Simulation summary

Sc$_2$MgHf (Pmm2) / r2SCAN meta-GGA / cell volume per atom 23.4 Å^3/atom
SrY$_2$Si$_3$O$_{10}$ (P$\bar{1}$) / r2SCAN meta-GGA / cell volume per atom 12.9 Å^3/atom [measured: volume = 12.83 Å³/atom (diffraction)]
Sr2LaCu4O8 (Cmmm) / r2SCAN meta-GGA / cell volume per atom 13.2 Å^3/atom
ordered HgTe$_{0.75}$Se$_{0.25}$ (P$\bar{4}$m2) / r²SCAN+rVV10 / cell volume per atom 33.3 Å^3/atom
Sr$_2$Hf$_3$O$_8$ (C2/m) / HSE06 hybrid DFT / cell volume per atom 13.7 Å^3/atom
Ca$_2$InN (Cmcm) / r2SCAN meta-GGA / cell volume per atom 21.9 Å^3/atom [measured: volume = 22.16 Å³/atom (diffraction)]
BeZnGe2As4 (I-4) / r2SCAN meta-GGA / cell volume per atom 21.1 Å^3/atom
Pd$_3$Tl$_2$S$_2$ (R$\bar{3}$m) / r²SCAN+rVV10 / cell volume per atom 19.7 Å^3/atom
ordered Sr$_{0.5}$Ca$_{0.5}$CdO$_2$ (R$\bar{3}$m) / r2SCAN meta-GGA / cell volume per atom 14.1 Å^3/atom
orthorhombic Ti$_3$Sn / DFT (PBEsol) / cell volume per atom 17.3 Å^3/atom
BaSrNbSiO6 (F-43m) / DFT (PBEsol) / cell volume per atom 11.7 Å^3/atom
Sb$_2$SeS$_2$ (P2$_1$/m), no spin / HSE06+D3 / cell volume per atom 24.1 Å^3/atom
MgHg2Te3 (Cc) / r²SCAN+rVV10 / cell volume per atom 34.2 Å^3/atom
Ca$_3$Bi$_2$V$_3$O$_{14}$ (P$\bar{1}$) / r2SCAN meta-GGA / cell volume per atom 13.6 Å^3/atom
Ba$_2$La$_2$O$_5$ (P2$_1$/c) / HSE06 hybrid DFT / cell volume per atom 18.1 Å^3/atom
CuInGeSe$_4$ (I$\bar{4}$) / r2SCAN meta-GGA / cell volume per atom 25.8 Å^3/atom
cubic strontium disilicide / r2SCAN meta-GGA / cell volume per atom 23.4 Å^3/atom [measured: volume = 23.04 Å³/atom (diffraction)]
Na$_2$Sn$_2$Bi (Cmmm) / r²SCAN+rVV10 / cell volume per atom 26.9 Å^3/atom
Co$_2$NbGa (Fm$\bar{3}$m) / r2SCAN meta-GGA / cell volume per atom 13.0 Å^3/atom [measured: volume = 13.17 Å³/atom (diffraction)]
HfZr4N5 (R-3m) / DFT (PBEsol) / cell volume per atom 11.7 Å^3/atom
SrHgAl (Pnma) / r2SCAN meta-GGA / cell volume per atom 26.0 Å^3/atom
CuGeON (Pmc2$_1$) / r2SCAN meta-GGA / cell volume per atom 13.2 Å^3/atom
Ag$_2$ZnGeTeS$_3$ (Cm) / r2SCAN meta-GGA / cell volume per atom 23.4 Å^3/atom
La$_5$GaTe$_4$ (I4/m) / DFT (PBEsol) / cell volume per atom 32.2 Å^3/atom